DFT results

Task: estimate the r²SCAN result for ZrPd$_6$Zn in P4/mmm, No. 123.
Answer: shear modulus 59 GPa and Young's modulus of elasticity 160 GPa

Task: estimate the r²SCAN result for the (010) face of mullite-type Bi$_2$Ga$_4$O$_9$.
Answer: ionization potential (IP) 5.93 eV

Q: What does r²SCAN give for Pt$_7$Ga in Fm-3m, No. 225?
A: The cell volume per atom is 15.2 Å³/atom.

Q: What does r2SCAN+rVV10 give for sodium orthoniobate (Na$_3$NbO$_4$) in C2/m, No. 12?
A: The cell volume per atom is 11.9 Å³/atom.
When Na3NbO4 (C2/m) is measured, the volume is 12.16 Å³/atom (20 K, diffraction).